1. MgGeNAs (space group P3m1): PBEsol C13 26.70 GPa, C33 130.1 GPa, C44 16.08 GPa, Poisson's ratio (Voigt–Reuss–Hill average) 0.293, longitudinal wave velocity of the polycrystalline aggregate 5.195 km s⁻¹, polycrystalline transverse sound velocity 2.811 km s⁻¹
2. ZrMoCN (space group P-3m1): PET-MAD-S 1.6 (machine-learned potential) ΔEf -0.6 eV atom⁻¹
3. CaCoNiAs2 (space group I-4m2): PBEsol net magnetic moment μ 0.2 μB/atom
4. Ti2Ga (space group P6_3/mmc), under an applied pressure of 2.5 GPa: PBE average DOS within approximately ±0.2 eV of the Fermi level 1.086 states/eV per atom
5. NaLaZr2O6 (space group Amm2): PBE (remark: doubtful: it includes the strain energy of another functional's geometry) ΔEf -3.2 eV atom⁻¹
6. Sr3Ni2O5 (space group Immm), -2.4% biaxial strain in the (100) plane: vdW-DF2 (remark: doubtful) average DOS within approximately ±0.2 eV of the Fermi level 0.400 states/eV per atom, spin polarization P close to the Fermi level -53.21 %
7. ZnHgSTe (space group Pmm2): r²SCAN theoretical band-gap energy 0.2 eV
8. rammelsbergite (NiAs2) (space group Pnnm): LDA V/N 16 Å³ per atom; vs measured: volume = 16.29 Å³/atom (diffraction)